First-principles data

VCr₂O₆ [Pna2₁, orthorhombic]
functional: r²SCAN+U
ΔEf: -2.24 eV atom⁻¹

NaLi2YSb2 [P-3m1]
functional: HSE06
ΔEf: -0.91 eV atom⁻¹

MnI₂·2H₂O [I4̄m2, tetragonal]
functional: r²SCAN+rVV10
ΔEf: -0.97 eV atom⁻¹
experiment: MnI2(H2O)2 (phase not stated): formation enthalpy -201.4 kcal/mol (298 K)

rutile-type rhodium(IV) oxide
functional: r²SCAN
ΔEf: -0.96 eV atom⁻¹
experiment: formation enthalpy -245 kJ/mol, or -0.846 eV per atom (extrapolated from measurements at 850 to 1,050 K, at 298 K, from a solid-state electrochemical cell's emf)

Mg2SnO4 [P4122]
functional: r²SCAN
ΔEf: -2.51 eV atom⁻¹

BaAl2O(BO3)2 [C2]
functional: r²SCAN
ΔEf: -3.03 eV atom⁻¹

BrF₂ [P1, triclinic]
functional: r²SCAN+rVV10
ΔEf: -0.81 eV atom⁻¹

SnMnCa [P4/nmm, tetragonal]
functional: r²SCAN
ΔEf: -0.54 eV atom⁻¹

SiTe₄ [P4̄, tetragonal]
functional: r²SCAN
ΔEf: 0.03 eV atom⁻¹

Ga₅CoHo [P4/mmm, tetragonal]
functional: PBE
ΔEf: -0.46 eV atom⁻¹

Co₆YCeB₄ [P6/mmm, hexagonal]
functional: r²SCAN
ΔEf: -0.39 eV atom⁻¹

Eu₂BN₂Cl [R3̄m, rhombohedral]
functional: r²SCAN
ΔEf: -1.69 eV atom⁻¹

Mn₃KO₆ [P2₁/m, monoclinic]
functional: r²SCAN
ΔEf: -2.01 eV atom⁻¹

Ho₂S₃ (diholmium trisulfide) [R3̄, rhombohedral]
functional: r²SCAN
ΔEf: -2.38 eV atom⁻¹

AcCsF₄ [R3̄m, rhombohedral]
functional: vdW-DF3-opt2
ΔEf: -3.85 eV atom⁻¹

Cr₂KF₅ [P4/mmm, tetragonal]
functional: PBE
ΔEf: -2.40 eV atom⁻¹